{"compound": "ordered ScGa₀.₅Al₀.₅", "space_group": "Cmmm", "system": "+0.8% isotropic strain within the (100) plane", "method": "PET-OMAD-S (machine-learned potential)", "volume [Å³/atom]": 18.6}
{"compound": "D022 TaPd3", "space_group": "I4/mmm", "method": "EAM (force field)", "volume [Å³/atom]": 15.7, "measured": "volume 15.01 Å³/atom (diffraction)"}
{"compound": "α-molybdenum diboride", "space_group": "P6/mmm", "method": "BLYP", "volume [Å³/atom]": 9.2, "measured": "volume 8.14 Å³/atom (diffraction)"}
{"compound": "arsenic triiodide", "space_group": "R3̄", "system": "under uniaxial strain of +0.8% in the [11̄00] direction", "method": "rev-vdW-DF2", "volume [Å³/atom]": 36.9, "measured": "unstrained AsI3 (R-3): volume 40.19 Å³/atom (diffraction)"}
{"compound": "Sb₇GaAs₈", "space_group": "Pm", "method": "LDA", "volume [Å³/atom]": 23.9}
{"compound": "ordered Mg₀.₅Zn₀.₅O", "space_group": "P3m1", "system": "+2% isotropic strain within the (112̄0) plane", "method": "rigid-ion Morse (force field)", "volume [Å³/atom]": 12.0}
{"compound": "RhZr", "space_group": "Pm3̄m", "method": "WC", "volume [Å³/atom]": 17.4, "measured": "volume 17.24 Å³/atom (diffraction)"}
{"compound": "Sn₂Ge₂SSe₃", "space_group": "Pm", "system": "-1% isotropic strain within the (001) plane", "method": "rev-vdW-DF2", "volume [Å³/atom]": 24.6}
{"compound": "zinc-blende GaAs", "space_group": "F-43m", "system": "-2% uniaxial strain along [001]", "method": "MACE-MPA-0 (machine-learned potential)", "volume [Å³/atom]": 23.5, "measured": "unstrained GaAs (F-43m): volume 22.59 Å³/atom (diffraction)"}
{"compound": "TaNb3P4", "space_group": "P3m1", "method": "PBE", "volume [Å³/atom]": 19.6}
{"compound": "Zn₂MgO₃", "space_group": "P3m1", "method": "PBE+D3(BJ)", "volume [Å³/atom]": 12.0}
{"compound": "ReMnSr₂Sb₄", "space_group": "I4̄m2", "method": "LDA", "volume [Å³/atom]": 24.9}
{"compound": "L12 Pt₃Mn", "system": "under 3 GPa pressure", "method": "LDA", "volume [Å³/atom]": 14.0, "measured": "Pt3Mn (Pm-3m) at ambient pressure: volume 14.80 Å³/atom (diffraction)"}
{"compound": "SnPbS₂", "space_group": "R3̄m", "method": "r2SCAN", "volume [Å³/atom]": 25.4}
{"compound": "ZnSmSi", "space_group": "P4/nmm", "system": "under uniaxial strain of -4.5% in the [100] direction", "method": "PBE", "volume [Å³/atom]": 20.5}
{"compound": "Al₂Y₂ScN₅", "space_group": "C2/m", "method": "PBE", "volume [Å³/atom]": 12.1}
{"compound": "Ir₂Co", "space_group": "P3̄m1", "system": "+2% isotropic strain within the (0001) plane", "method": "PBE", "volume [Å³/atom]": 13.9}
{"compound": "macedonite (lead titanate)", "system": "+1% isotropic strain within the (001) plane", "method": "PET-OMat-S (machine-learned potential)", "remark": "doubtful: it relaxed to a cell whose proportions differ from the given one's by over 8%", "volume [Å³/atom]": 14.0, "measured": "unstrained PbTiO3 (P4mm): volume 12.63 Å³/atom (diffraction)"}
{"compound": "NiCo₂Si₆", "space_group": "I4/mmm", "system": "under uniaxial strain of +2% in the [100] direction", "method": "GFN1-xTB (tight binding)", "volume [Å³/atom]": 14.1}
{"compound": "ordered Hf₀.₅Ti₀.₅O₂", "space_group": "I4̄m2", "system": "+0.8% isotropic strain within the (001) plane", "method": "LDA", "volume [Å³/atom]": 12.4}
{"compound": "Mo₂WTa", "space_group": "Fm3̄m", "method": "SevenNet-0 (machine-learned potential)", "volume [Å³/atom]": 16.5}
{"compound": "Sn2ZrTiO6", "space_group": "Pmm2", "method": "MACE-MPA-0 (machine-learned potential)", "volume [Å³/atom]": 15.0}
{"compound": "NiPt₂Fe₉", "space_group": "P4/mmm", "method": "PBE", "volume [Å³/atom]": 12.6}
{"compound": "Ni₇IrSi₈", "space_group": "Cm", "system": "+1% isotropic strain within the (001) plane", "method": "PBEsol", "volume [Å³/atom]": 12.3}